Computed values

DFT-PBEsol predicts that trigonal Zn2EuP2 (P-3m1) has a theoretical band-gap energy of 0.00 eV.
Experiment gives ZnAl2O4 (Fd-3m) a bulk modulus of 202 GPa (normal spinel, powder). LAK gives zinc aluminate spinel a bulk modulus B0 of 210 GPa.
HSE06, corrected for spin-orbit coupling gives hexagonal Os2La (P63/mmc) an E_form of -0.02 eV per atom.
In experiments on RbCl (Fm-3m), the zone-centre LO phonon is 173 cm⁻¹ (NaCl structure, 80 K, inelastic neutron scattering). PBE+D3 predicts that rock-salt RbCl (Fm-3m) has a highest zone-center phonon frequency with LO-TO splitting of 171 cm-1 and a zone-centre longitudinal optic mode frequency of 171 cm-1.
As measured, KClO3 (P21/m) has a volume of 17.05 Å³/atom (diffraction). vdW-DF3-opt2 gives monoclinic KClO3 (P21/m) a volume of 16.7 Å³ per atom.
When Zr5Si3 (P63/mcm) is measured, the volume is 18.71 Å³/atom (diffraction). r2SCAN+D4 gives D88 Zr5Si3 a volume of 19.2 Å³ per atom.
r2SCAN+D3 predicts that monoclinic hexaindium heptasulfide (In6S7) (P21/m) has an E_form of -0.72 eV per atom.
In the lab, Li2BeF4 (R-3) shows a volume of 10.82 Å³/atom (diffraction). r2SCAN+D3 predicts that phenakite-type dilithium tetrafluoroberyllate has a volume of 10.5 Å³ per atom.
Experimentally, BeO (P63mc) has a band gap of 10.59 eV (ground-state structure, not zinc-blende; at Γ). DFT-r2SCAN gives wurtzite BeO (P63mc) a theoretical band-gap energy of 8.55 eV.
SCAN gives B2 IrSc (Pm-3m) a magnetic moment per atom of 0.00 μ_B/atom.
HSEsol predicts that orthorhombic Ru3Ba4O10 (Cmce) has a stiffness matrix element C33 of 177 GPa, a stiffness matrix element C44 of 56.7 GPa and a stiffness matrix element C66 of 49.2 GPa.
In the lab, Co2B (I4/mcm) shows a saturation moment per atom of 0.507 μB (Al2Cu type, bulk magnetic measurements). rVV10 gives tetragonal dicobalt boride (Co2B) (I4/mcm) a magnetic moment per atom of 0.66 μ_B/atom.
Experiment gives Mo4Y2O15 (P21/c) a band gap of 3.5 eV (monoclinic, powder, UV-vis diffuse reflectance). revPBE gives monoclinic Mo4Y2O15 (P21/c) a theoretical band-gap energy of 3.39 eV.
Measurements on PtY (Pnma) find a formation enthalpy of -208 kJ/mol (powder, direct synthesis calorimetry at 1473 K). LAK gives FeB-type PtY (Pnma) an E_form of -1.33 eV per atom.
When Li2CO3 (C2/c) is measured, the volume is 9.74 Å³/atom (diffraction). AM05 predicts that monoclinic dilithium carbonate has a volume of 10.0 Å³ per atom.
As measured, Rh3Zr (Pm-3m) has a = 3.921 Å (Cu3Au type). B3LYP predicts that L12 Rh3Zr has a length of lattice vector a of 3.970 angstrom.